{"compound": "Ba3HfZrO7", "space_group": "Cmcm", "method": "MACE-MPA-0 (machine-learned potential)", "volume [Å³ per atom]": 16.5}
{"compound": "ordered Hf0.5Zr0.25Ti0.25Se2", "space_group": "C2/m", "system": "isolated sheet, 2-layer-thick film", "method": "HSE12s", "theoretical smallest direct gap [eV]": 0.822}
{"compound": "HfTiMo2N4", "space_group": "C2/m", "system": "(010) surface, 7.2 Å film", "method": "HSE06 hybrid DFT", "work function [eV]": 3.21}
{"compound": "Ba2LaO6Ru", "space_group": "P-1", "expt.": "ordered moment = 1.96 μB (powder, for Ru, neutron diffraction)", "method": "r2SCAN-L", "remark": "not the ground state", "largest spin moment on one atom [μB]": 2.010}
{"compound": "BiCuO3", "system": "(100) slab, thickness: approx. 10 Å, indexing: ordered cell, substitution: P for outermost Bi", "method": "HSE06 hybrid DFT", "remark": "doubtful", "theoretical band gap [eV]": 0.27}
{"compound": "Sr2Ru3O8", "space_group": "C2/m", "system": "(110) surface, 10.8 Å film", "method": "GGA-PBEsol", "net moment [μB per atom]": 0.00}
{"compound": "Rh2In3", "space_group": "P-3m1", "method": "PET-OMAD-S (machine-learned potential)", "lowest optical phonon at the zone centre (negative if imaginary) [cm⁻¹]": 104.7}
{"compound": "Al4Pd9Pt", "space_group": "P1", "system": "intermediate pair configuration", "method": "r2SCAN meta-GGA", "density of states within about 0.4 eV of the Fermi level [states/eV per atom]": 0.343}
{"compound": "Ag2AsCuSe4", "space_group": "I-4", "system": "phosphorus atom occupying an arsenic lattice site, site fraction 1/5", "method": "HSE06 hybrid DFT", "remark": "doubtful", "theoretical widest gap near the Fermi level [eV]": 0.743}
{"compound": "In2Lu5OSc", "space_group": "I4mm", "method": "GGA-PBEsol", "volume [Å³ per atom]": 21.8}
{"compound": "Ni4Cu3Zn", "space_group": "I4/mmm", "system": "In substituting for Zn, 1 in 4", "method": "GGA-PBEsol", "substitution energy [eV]": 0.11}
{"compound": "GeSiO4", "space_group": "P21/c", "system": "(001) surface, 9.4 Å film", "method": "HSE06@PBE", "electron affinity [eV]": 3.90}
{"compound": "CdS2SeZn2", "space_group": "R3m", "system": "(11-20) surface plane, t_film = 5.9 Å", "method": "GGA-PBEsol", "ionization potential [eV]": 5.97}
{"compound": "GePt2", "space_group": "P31m", "system": "lead atom occupying a platinum lattice site (11-fold site), site fraction 1/18", "method": "r2SCAN meta-GGA", "lattice constant a [Å]": 6.656, "lattice constant c [Å]": 3.730, "mean distance from the doped site to its 11 nearest neighbours [Å]": 3.026, "change in volume per atom [%]": 3.207}
{"compound": "AuPt2Sr4", "space_group": "R-3m", "method": "PET-OMat-S (machine-learned potential)", "elastic constant C44 [GPa]": 22.01, "Poisson's ratio (Hill average)": 0.299}
{"compound": "ordered GaP0.4Sb0.6", "space_group": "Imm2", "system": "(0 1 0) surface plane, t_film = 10.3 Å", "expt.": "GaP0.4Sb0.6 (alloy, zinc blende, F-43m): band gap = 1.04 eV (film, 300 K, spectroscopic ellipsometry)", "method": "HSEsol", "theoretical smallest direct gap [eV]": 1.140}